How well do first-principles methods describe C24H14 (P21/c)?

Volume
- calculated, r²SCAN+rVV10: 9.11 Å³/atom
- experiment: 9.60 Å³/atom (296 K, diffraction)